Simulation summary

DFT-PBEsol gives Ti2RhPtGa2 (space group P-6m2) a DOS near E$_F$ (about ±0.2 eV) of 0.576 states/eV per atom.
DFT-r2SCAN predicts that YZn$_2$GaAl (space group Imm2) has a bulk resistivity at room temperature of 12.6 micro-ohm cm.
HISS gives zinc silicon nitride (ZnSiN$_2$) (space group I$\bar{4}$2d) (under biaxial strain of -1% in the (110) plane) a calculated direct band gap of 5.449 eV, an energy relative to the unstrained structure of 3.091 meV atom⁻¹ and a half-trace of the in-plane stress tensor (compression negative) of -4.957 GPa.
DFT (LDA) gives ZrAl2Ge (space group I4/mmm) a volume of 16.6 Å3/atom.
DFT-r2SCAN gives alpha-SnS (space group Pnma) (+2% biaxial strain in the (100) plane) a lattice parameter a of 11.17 Å, a b lattice parameter of 4.034 Å, a cell length c of 4.641 Å, a ρ$_{calc}$ of 4.788 g/cc, a mean nearest-neighbour distance of 2.637 Å and a smallest first-neighbour distance of tin of 2.637 Å. Experimentally, SnS (orthorhombic layered, Pnma) has a = 3.98, b = 4.33, c = 11.18 Å (on the paper's own axes). Experimentally, unstrained SnS (herzenbergite, Pnma) has a density of 5.197 g/cm³ (calculated from X-ray cell).
DFT (LDA) predicts that Cd$_2$GeSiAs$_4$ (space group I$\bar{4}$) (remark: doubtful: it includes the strain energy of another functional's geometry) has an E$_{form}$ of -0.06 eV per atom.
r2SCAN+rVV10 predicts that HgSnSe (space group Cmme) (under biaxial strain of +2% in the (001) plane) has a maximum distance from Hg to its first-shell neighbors of 3.500 Å and a relative change in the (001) interplanar spacing of -0.546 %.
DFT (LDA) gives AuIn2 (space group Fm-3m) (+1% biaxial strain in the (110) plane) a volume of 23.1 Å3/atom. Experiment gives unstrained AuIn2 (Fm-3m) a volume of 22.91 Å³/atom (diffraction).